crystal	space group	system	functional	remark	result	expt.
CaNi2P4	I4/mmm	-	vdW-DF3-opt1	-	D(E) averaged from about 0.2 eV below to about 0.2 eV above E_F 0.271 states/eV per atom	-
ZrS3	P21/m	+3% uniaxial strain along [010], other dimensions held	PET-OMat-S+D3(BJ) (machine-learned potential)	-	strain energy per atom 7.945 meV atom⁻¹; applied uniaxial stress (σ > 0 for tension) 4.096 GPa	-
Ca2CdP2	P3m1	-	PET-OMat-S (machine-learned potential)	-	volume 24.5 Å3/atom	Ca2CdP2 (Cmc21): volume = 23.95 Å³/atom (296 K, diffraction)
MnFe2Ga	Fm-3m	-	DFT-r2SCAN	not the ground state; doubtful; without LO-TO splitting	highest phonon wavenumber at q = 0 (without LO–TO splitting) 272 cm⁻¹	-
Li3TaO4	C2/m	-1% biaxial strain in the (001) plane	DFT-PBEsol	-	volume 9.1 Å3/atom	unstrained Li3TaO4 (C2/c): volume = 9.39 Å³/atom (diffraction)
fluorite-type CoSi2	-	-	MACE-MPA-0 (machine-learned potential)	-	min. optical phonon freq. at Γ (imag. as negative) 314.4 cm⁻¹	-
Sn7STe6	R-3m	on the lattice of Pb7STe6	DFT-HSE06	-	computed minimum direct band gap 0.397 eV	-
Ag3Pt5	Amm2	-	DFT-r2SCAN	-	volume 16.0 Å3/atom	-
BaSr3CaO5	Cm	-	DFT-PBEsol	doubtful	directional harmonic mean hole mass ⟨1/m_h*⟩⁻¹ 1.682 m_e	-
Pd4Mo	R-3m	-	DFT-PBEsol	-	ρ_0 × λ (∥ c) 14.81 10⁻¹⁶ Ω m²	-
KMgSbCl6	P312	-	PET-MAD-S 1.6 (machine-learned potential)	-	volume 29.7 Å3/atom	-
RbVCl6	R-3	-	PET-OMAD-S (machine-learned potential)	-	volume 25.1 Å3/atom	-
BaLaNO	R3m	+1% biaxial strain in the (10-10) plane	MACE-MPA-0 (machine-learned potential)	-	strain energy per atom 1.970 meV atom⁻¹; average in-plane stress (tensile positive) 1.540 GPa	-
Sr2PdZnN	P4/mmm	-	HSE12	-	min. optical phonon freq. at Γ (imag. as negative) 44.70 cm⁻¹	-
MgSc2SiN4	I-42m	-	DFT (LDA)	-	volume 12.2 Å3/atom	-
Ag2MgGeTe4	I-42m	on the lattice of K2MgGeTe4	HISS	-	computed minimum direct band gap 1.053 eV	-
CaAl2S4	R-3m	-	DFT (LDA)	-	c13 21.95 GPa; c33 56.07 GPa; c44 14.70 GPa; polycrystalline Poisson's ratio ν (Hill average) 0.289	-
Mg6SnAl	P4/mmm	on the lattice of Mg6GaAl	DFT-r2SCAN	-	nearest-neighbor distance averaged over all atoms 3.031 Å; ⟨d_NN⟩ (Sn site, 12-fold coordination) 3.098 Å	-
W2Ti3C5	P-6m2	-	DFT-r2SCAN	-	net spin moment 0.07 μB/atom	-
L12 CrPd3	Pm-3m	+4.5% shear strain between [110] and [001]	SevenNet-0 (machine-learned potential)	not the ground state	strain energy per atom 7.475 meV atom⁻¹; shear component of the stress tensor 3.509 GPa	-
ordered GeS0.2Se0.6Te0.2	R3m	+1% biaxial strain in the (0001) plane, other dimensions held	DFT-HSE06	-	computed minimum direct band gap 0.911 eV; strain energy per atom 1.859 meV atom⁻¹; average in-plane stress (tensile positive) 1.239 GPa	-
Ag7Cu	Fm-3m	-	GFN1-xTB (tight binding)	-	longitudinal acoustic velocity (polycrystalline average) 3.892 km s⁻¹; shear sound speed (polycrystalline) 1.592 km s⁻¹; Debye temperature from elastic constants 203.3 K	-
Mg2YFe2	I4/mmm	-	LAK	-	D(E) averaged from about 0.2 eV below to about 0.2 eV above E_F 0.638 states/eV per atom; spin polarization P close to the Fermi level -26.50 %; maximum spin magnetic moment on a single atom 2.783 μ_B	-
Cu2ZrBi2	P-3m1	-	DFT-HSE06	-	computed electronic band gap 0.00 eV	-
La2Al2Se	R-3m	-	DFT-HSE06	-	volume 26.6 Å3/atom	-
GaAl2P2As	P3m1	-1% uniaxial strain along [11-20]	DFT-r2SCAN	-	min. optical phonon freq. at Γ (imag. as negative) 69.45 cm⁻¹; mean κ_lat (T = 300 K) 46.28 W/m·K; κ_L perpendicular to c at 300 K 51.91 W/m·K; lattice contribution to the c-axis thermal conductivity at 300 K 35.02 W/m·K; isotopically pure lattice thermal conductivity κ_pure at 300 K, averaged over x, y and z 47.03 W/m·K	-
ScSb3SeTe5	Pm	-	B1WC	-	computed electronic band gap 0.98 eV	-
PdCuZn	I4mm	on the lattice of PdAuZn	DFT-PBEsol	without LO-TO splitting	highest phonon wavenumber at q = 0 (without LO–TO splitting) 152 cm⁻¹	-
PbSn2Te2Se	C2	-	DFT-r2SCAN	doubtful: the cells may differ in a second way, such as a distortion that only some of them made, so their differences needn't come from the stated change	enthalpy of mixing ΔH_mix from the Immm end members PbSn2Te3 and PbSn2Se3 8.005 meV atom⁻¹	-
Y3MoO6	R-3	-	GAM	doubtful	directional harmonic mean hole mass ⟨1/m_h*⟩⁻¹ 5.871 m_e	-
Zr2MoTiSi4	Pm	-	DFT-HSE06	-	computed electronic band gap 0.00 eV	-
Ba2HFCl2	P-4m2	-	DFT-HSE06	-	conduction-band effective mass 0.56 m_e	-